## ilmenite-type CaSnO3
DFT (LDA) results
calculated direct gap Eg,dir: 3.382 eV

## Sc2GaAlN4 in P4/mmm, +1.2% biaxial strain in the (001) plane
DFT-HSE06 results
calculated direct gap Eg,dir: 1.983 eV
E(ε) − E(0): 3.706 meV/atom
half-trace of the in-plane stress tensor (compression negative): 4.847 GPa

## wurtzite ZnTe in P63mc, No. 186, +5.4% shear deformation between [1-100] and [11-20]
DD-r2SCANH results
calculated direct gap Eg,dir: 2.310 eV
experiment: ZnTe (P63mc): band gap 2.3 eV (nanostructure, micro-photoluminescence of single nanowires at room temperature)

## LaSc2AlN4 in R3m
DFT-HSE06 results
calculated direct gap Eg,dir: 1.502 eV

## InGaO3 in R32, No. 155
DFT (LDA) results
calculated direct gap Eg,dir: 1.859 eV
experiment: InGaO3 (β-Ga2O3 type, C2/m): band gap 3.3 eV (approximate)

## chalcopyrite AgGaSe2 in I-42d
DFT-HSE06 results
calculated direct gap Eg,dir: 1.407 eV
experiment: band gap 1.8 eV (powder, optical band gap)

## Zn3InAlS6 in R3m, No. 160
evGW0@r2SCAN results
calculated direct gap Eg,dir: 0.963 eV

## Cd3HgS4 in Cmmm, No. 65
DFT-HSE06 results
calculated direct gap Eg,dir: 0.754 eV

## HfZr2PbO8 in I-42m, at 2.5 GPa
r2SCANh results
calculated direct gap Eg,dir: 3.506 eV

## Pb4SnSTe4 in R-3m, +2% biaxial strain in the (10-10) plane
DFT-r2SCAN results
calculated direct gap Eg,dir: 0.710 eV

## CaZn4S5 in I-4m2, No. 119, constrained to the CaZn4Se5 lattice
DFT-r2SCAN results
calculated direct gap Eg,dir: 2.106 eV

## CdHg2Zn2Te5 in R3m, No. 160
DFT-r2SCAN results
calculated direct gap Eg,dir: 0.461 eV

## cubic CdSe in F-43m, No. 216, uniaxial strain ε = -1.6% along [111]
GLLB-SC results
calculated direct gap Eg,dir: 1.318 eV
experiment: unstrained CdSe (sphalerite, F-43m): band gap 1.7 eV (300 K, direct)

## InGaN2 in Pmn21
r2SCAN+SOC results
calculated direct gap Eg,dir: 0.789 eV
experiment: In0.5Ga0.5N (alloy, wurtzite, P63mc): band gap 1.75 eV (film, 295 K, optical absorption)

## BaBi2ZrO6 in R-3
DFT-HSE06 results
calculated direct gap Eg,dir: 4.070 eV

## Li2ZnGeS4 in I-42m, No. 121
DFT-PBEsol results
calculated direct gap Eg,dir: 2.105 eV
experiment: Li2ZnGeS4 (β, monoclinic, Pc): band gap 3.49 eV